Calculated properties

## CsRbAgBiCl6 in F-43m
MACE-MPA-0 (machine-learned potential) results
lowest optical phonon at the zone centre (negative if imaginary): -31.58 cm⁻¹

## W3ReS4Se4 in P3m1, trigonal, P = 4 GPa
LDA results
density of states within about 0.4 eV of the Fermi level: 0.228 states/eV per atom

## PdHgP4 in Pc, monoclinic
PET-MAD-S 1.6 (machine-learned potential) results
shear modulus (Hill average): 27.80 GPa
Young's modulus (Hill average): 74.38 GPa
Poisson's ratio (Hill average): 0.338
longitudinal speed of sound in a polycrystal: 4.193 km/s
transverse speed of sound in a polycrystal: 2.075 km/s
elastic Debye temperature: 262.3 K

## Rb2Pd3Se4 in Fddd, orthorhombic
r2SCAN results
volume: 27.4 Å³ per atom

## Sr3ZrRuO7 in I4mm
HSE06 results
net moment: 0.17 μB per atom

## ZnTe (zinc telluride), biaxial ε∥ = +1.2%, (001) plane
GW (G0W0 from PBEsol) results
computed band gap: 1.78 eV
measured: unstrained ZnTe (F-43m): band gap 2.26 eV

## 1T-niobium ditelluride in P-3m1, trigonal, biaxial ε∥ = -1.5%, (0001) plane
LDA results
computed band gap: 0.00 eV
measured: unstrained NbTe2 (C2/m): band gap 0 eV (a metal, no gap)

## Sn2GeSeTe2 in P3m1, trigonal, +4.5% [1-100]/[0001] shear strain
TASK results
remark: doubtful: the k-points may have missed a band edge, or a crossing of bands
computed band gap: 0.74 eV